lithium fluoride (LiF) [#194]
functional: DFT (r2SCAN)
formation energy per atom: -3.1 eV/atom
observed: LiF (rock salt, Fm-3m): formation enthalpy -146 kcal/mol

rubidium auride (RbAu) [#62]
functional: r2SCAN+rVV10
formation energy per atom: -0.3 eV/atom

rubidium fluoride (RbF) [#194]
functional: DFT (r2SCAN)
formation energy per atom: -2.9 eV/atom
observed: RbF (B1, Fm-3m): formation enthalpy -2.89 eV/atom (298.15 K)

Sr6NiZnSn [#71]
functional: DFT (r2SCAN)
formation energy per atom: -0.2 eV/atom

Ti2ZnC [P63/mmc]
functional: DFT (r2SCAN)
formation energy per atom: -0.6 eV/atom

Sr2MnMoO6 [#225]
functional: DFT-PBEsol
formation energy per atom: -2.5 eV/atom

Sr2NiUO6 [#14]
functional: r2SCAN+U
formation energy per atom: -2.9 eV/atom

PaCo2Ga2 [#139]
functional: DFT (r2SCAN)
formation energy per atom: -0.3 eV/atom

ordered Cd0.5Zn0.5Te [#160]
functional: rev-vdW-DF2
formation energy per atom: -0.4 eV/atom

Li2C8(CO3) [#174]
functional: r2SCAN+rVV10
formation energy per atom: -0.8 eV/atom

B2 IrAl [#221]
functional: DFT-PBE
formation energy per atom: -0.9 eV/atom
observed: formation enthalpy -185.5 kJ/mol, or -0.9613 eV/atom (powder, direct synthesis calorimetry)

Ba2SeI2 [#62]
functional: DFT (r2SCAN)
formation energy per atom: -2.2 eV/atom

ordered CoI0.75Br2.25 [#155]
functional: r2SCAN+rVV10
formation energy per atom: -0.4 eV/atom

Ca2La2Ni2O7 [#12]
functional: r2SCAN+U
formation energy per atom: -2.8 eV/atom

Ag2Te4ICl [C2]
functional: r2SCAN+rVV10
formation energy per atom: -0.2 eV/atom

Li4BeO3 [#66]
functional: DFT (r2SCAN)
formation energy per atom: -2.2 eV/atom